Calculated properties

| compound | symmetry | system | measured | functional | remark | result |
|---|---|---|---|---|---|---|
| AuCuSn8 | C222, No. 21 | (001) in-plane biaxial strain of -0.5% | - | SevenNet-l3i5 (machine-learned potential) | - | volume 25 Å3/atom |
| PbSnO2 | - | sheet, +1% biaxial strain in its plane | - | LAK | - | E(ε) − E(0) 0.787 meV atom⁻¹; average in-plane stress (tensile positive) 0.648 N/m |
| CuNiF4 | Cmmm | +3% uniaxial strain along [100], other dimensions held | - | PBE | doubtful | mean nearest-neighbor separation 2.043 angstrom; min. F–1NN distance 2.028 angstrom; longest F bond length in the first coordination shell 2.099 angstrom |
| Ge3Si2Sn | Cm, No. 8 | Cm ordering | - | PET-OMAD-S (machine-learned potential) | - | G_Hill 33.32 GPa; Young's modulus E in the Hill approximation 85.42 GPa; max. Γ phonon freq. (computed cell) 387.3 cm-1; energy relative to the ordered Imm2 structure 13.54 meV atom⁻¹ |
| CoSiV | F-43m, No. 216 | +3% [001] uniaxial strain, lateral dimensions fixed | - | PBE | - | mean nearest-neighbor separation 2.369 angstrom; min. Co–1NN distance 2.369 angstrom; longest Co bond length in the first coordination shell 2.369 angstrom |
| B2NP | R3m | -0.8% biaxial strain in the (0001) plane | - | LDA | - | E(ε) − E(0) 1.965 meV atom⁻¹; ⟨σ∥⟩ (tension positive) -4.382 GPa |
| Al11Mn4 | P-1, No. 2 | (100) in-plane biaxial strain of +1.2% | - | PBE | - | largest on-site spin moment 0.842 Bohr magnetons; E(ε) − E(0) 3.331 meV atom⁻¹; ⟨σ∥⟩ (tension positive) 3.132 GPa |
| tetragonal O2Zr | - | - | Young's modulus 200 GPa (tetragonal, ceramic); O2Zr (baddeleyite, P21/c): shear modulus 97 GPa | PET-MAD-S 1.6 (machine-learned potential) | - | G_Hill 68.74 GPa; Young's modulus E in the Hill approximation 183.0 GPa; single-crystal elastic constant C11 372.1 GPa; single-crystal elastic constant C12 207.1 GPa; single-crystal elastic constant C13 57.44 GPa; single-crystal elastic constant C33 292.3 GPa |
| ordered AlP0.4As0.6 | Cm, No. 8 | - | - | PBEsol | - | density ρ 3.197 g/cc; mean nearest-neighbor separation 2.405 angstrom; lattice parameter a 13.12 angstrom; b 3.958 angstrom; cell parameter along the c axis 9.692 angstrom; conventional unit cell angle β 119.5 ° |
| ordered InP0.6As0.4 | R3m, No. 160 | - | - | PET-OMat-S (machine-learned potential) | - | single-crystal elastic constant C44 25.33 GPa |
| In2Sn5 | C2/m, No. 12 | - | - | PBE | without LO-TO splitting | highest phonon wavenumber at q = 0 (without LO–TO splitting) 96 cm-1 |
| Co3Fe2Ni3 | Pmmm, No. 47 | (001) in-plane biaxial strain of +1.5% | - | PBE | - | calculated band gap 0.0 eV |
| Cs2S | - | two-dimensional crystal | - | PET-OMat-S (machine-learned potential) | - | average in-plane Young's modulus Y2D 11.43 N/m |
| HfOSe | - | two-dimensional crystal, ε_biax = +1% in plane | - | r2SCAN | - | frequency of the lowest Γ-point optical mode (negative values denote imaginary frequencies) 128.7 cm-1 |
| AlGaO3 | Pm-3m, No. 221 | - | - | r2SCAN | - | volume 10 Å3/atom |
| As2CsF12Tl | P-1, No. 2 | (001) in-plane biaxial strain of -3.6% | - | PBEsol | - | E(ε) − E(0) 3.342 meV atom⁻¹; ⟨σ∥⟩ (tension positive) -0.976 GPa |
| ordered PbHf0.5Zr0.5O3 | P4/mmm, No. 123 | with the lattice vectors of Pb2HfTiO6 | - | PBE | - | conduction-band effective mass 0.25 mₑ |
| CoPdSi2 | P4mm, No. 99 | - | - | SevenNet-0 (machine-learned potential) | doubtful: it relaxed to a cell whose proportions differ from the given one's by over 8% | bulk modulus B0 161 GPa |
| InAl4N5 | R-3m | -2.25% biaxial strain in the (0001) plane, other dimensions held | - | mBJ | doubtful | conduction-band effective mass 0.54 mₑ |
| SnTe4Ti | P3m1, No. 156 | - | - | rev-vdW-DF2 | - | volume 30 Å3/atom |
| Zr3Mn2Ga6 | Pmmn | - | - | PBE | - | heat of formation -0.5 eV per atom |
| O2Si | C2, No. 5 | sheared by +1.2% between the [100] and [010] axes | - | SevenNet-0 (machine-learned potential) | - | E(ε) − E(0) 0.116 meV atom⁻¹; shear stress component 0.179 GPa |
| CaCoO7V2 | P21, No. 4 | - | CaCoO7V2 (P21/c): volume 12.32 Å³/atom (diffraction) | PBE+U | - | volume 14 Å3/atom |
| Ba2CdMnO4 | P4/mmm, No. 123 | (001) in-plane biaxial strain of +1.2% | - | PBEsol | - | volume 17 Å3/atom |
| Sr | Im-3m | +1.6% biaxial strain in the (001) plane, other dimensions held | - | PBEsol | - | density of electronic states g(E) within roughly 0.2 eV on either side of the Fermi level 1.196 states/eV per atom; E(ε) − E(0) 1.694 meV atom⁻¹; ⟨σ∥⟩ (tension positive) 0.395 GPa |
| Se2V | P-3m1, No. 164 | - | - | PBE+D3(BJ) | doubtful | net spin moment 0.1 μB per atom |
| PbGeSe2Te | - | sheet | - | LDA | - | density of electronic states g(E) within roughly 0.2 eV on either side of the Fermi level 0.765 states/eV per atom |
| NbSe8Ti2V | Pmmm, No. 47 | - | - | PBE | - | volume 23 Å3/atom |
| C5Ti4W | R-3m, No. 166 | - | - | PBE | - | lattice parameter a 3.065 angstrom; cell parameter along the c axis 37.73 angstrom; density ρ 7.068 g/cc; mean nearest-neighbor separation 2.163 angstrom; min. Ti–1NN distance 2.155 angstrom; longest Ti bond length in the first coordination shell 2.184 angstrom |
| KYHf2S6 | Amm2 | - | - | PBEsol | - | volume 24 Å3/atom |
| CoIr | C2/m, No. 12 | - | - | MACE-MPA-0 (machine-learned potential) | - | volume 13 Å3/atom |
| AlInN6Sc4 | C2/m, No. 12 | ε_[001] = -1%, uniaxial | - | PBE0 | - | calculated direct gap Eg,dir 2.786 eV |